With DFT (PBE), we obtain for Bi2Co2BaO (P4/mmm) ((001) in-plane biaxial strain of -2.25%, no out-of-plane cell relaxation) a density of states within about 0.2 eV of the Fermi level of 1.056 states/eV per atom, a spin polarisation near the Fermi level of -31.78 %, a largest spin moment on one atom of 1.250 μB, an energy relative to the unstrained cell of 12.56 meV/atom and a mean in-plane stress, positive in tension of -3.667 GPa. With WC, we obtain for germanium(II) telluride (GeTe) (P63/mmc) a density of states within about 0.2 eV of the Fermi level of 0.137 states/eV per atom, a shear modulus (Hill average) of 30.96 GPa, a Young's modulus (Hill average) of 78.44 GPa and an energy relative to the R3m structure of 71.16 meV/atom. Experimentally, GeTe (R3m) has a shear modulus of 20 GPa (resonant ultrasound spectroscopy at room temperature). Experimentally, GeTe (rhombohedral, R3m) has a Young's modulus of 58.5 GPa (ceramic, 300 K, derived from ultrasonic sound velocities). Calculations on NiCo7Fe2 (P3m1) with DFT (PBE) yield a density of states within about 0.2 eV of the Fermi level of 1.012 states/eV per atom, a spin polarisation near the Fermi level of -62.00 % and a largest spin moment on one atom of 2.397 μB. Calculations on Zn3Sn2Se2Te3 (I4mm) (at 2 GPa) with DFT-LDA yield a density of states within about 0.2 eV of the Fermi level of 0.264 states/eV per atom.